DFT results

When C4Nb2TiW in Pmm2 is calculated with HSE06, the calculated energy band gap is 0.00 eV.

We ran SCAN+rVV10 on Ga2InN4Sc in R-3m (+2.4% biaxial strain in the (0001) plane) and found that its calculated energy band gap is 1.65 eV.

When F4La2Se2Sr in I4/mmm is calculated with GW (G₀W₀@HSE06), the calculated energy band gap is 3.14 eV.

We ran HSE06 on Mo3O12W in P1 (+1.5% biaxial strain in the (001) plane) and found that its calculated energy band gap is 2.76 eV.

We ran N12 on GaRhF6 in R-3 (on the lattice of InRhF6) and found that its calculated energy band gap is 1.27 eV.

When Cd3Hg2MgS6 in P3m1 (+1.6% uniaxial strain along [11-20]) is calculated with HSE06, the calculated energy band gap is 1.32 eV.

We ran HSE06 on AuIn2Pd in Immm and found that its calculated energy band gap is 0.00 eV.

When Ca2Mg3Pd2 in C2/m (+2% biaxial strain in the (001) plane) is calculated with HISS, the calculated energy band gap is 0.00 eV.

We ran HSE06 on B2 ruthenium aluminide (-1% biaxial strain in the (110) plane) and found that its calculated energy band gap is 0.00 eV. In the lab, unstrained RuAl (Pm-3m) shows a band gap of 0 eV (metallic, no gap).

We ran PBEsol on Sc6SiSn2Te3 in C2/m (at 2 GPa) and found that its calculated energy band gap is 0.00 eV.

When AlGaIn2S4 in P1 (on the lattice of In2AlGaSe4) is calculated with HSE06, the calculated energy band gap is 2.09 eV.

We ran HSE12s on Ag2GeHgS3Se in Cm and found that its calculated energy band gap is 1.20 eV.

We ran r2SCANh on Gd3GaO6 in R3 and found that its calculated energy band gap is 5.21 eV.

When MgO2Zn in P3m1 (-1% biaxial strain in the (0001) plane) is calculated with r2SCAN0, the calculated energy band gap is 4.36 eV. Experimentally, Mg0.5Zn0.5O (alloy) has a band gap of 4.5 eV (film, metastable solid solution).

When Al2NbRu4Ti in Pmm2 is calculated with LDA, the calculated energy band gap is 0.00 eV.

When AsGeRu2Y in I4mm is calculated with r2SCAN, the calculated energy band gap is 0.00 eV.

We ran HSE06 on AgIn3Sb2Te2 in P-4m2 and found that its calculated energy band gap is 0.44 eV.

We ran evGW@r2SCAN on alumina in R-3 and found that its calculated energy band gap is 9.67 eV. In experiments on Al2O3 (α, R-3c), the band gap is 8.7 eV (single crystal).

When C4MoSi3 in P3m1 is calculated with optB88-vdW, the calculated energy band gap is 0.00 eV.

We ran r2SCAN+D3(BJ)-ATM on CuInO3SSr2 in P4/nmm (+0.8% biaxial strain in the (001) plane) and found that its calculated energy band gap is 1.27 eV. Experimentally, unstrained CuInO3SSr2 (P4/nmm) has a band gap of 2.29 eV (powder, diffuse reflectance).

When rocksaline MgMoN2 (+2% biaxial strain in the (0001) plane) is calculated with TASK, the calculated energy band gap is 0.51 eV.

When AgH6InRu in P312 (on the lattice of KInRuH6) is calculated with HSE06 (remark: doubtful: this method may have relaxed the cell to another structure than the given one), the calculated energy band gap is 1.82 eV.

We ran QSGW on Al3InS2Si2 in C2 and found that its calculated energy band gap is 2.04 eV.

When rock-salt zinc oxide in Fm-3m (-0.75% uniaxial strain along [001]) is calculated with HSE06, the calculated energy band gap is 2.50 eV. In the lab, unstrained ZnO (wurtzite, P63mc) shows a band gap of 3.37 eV.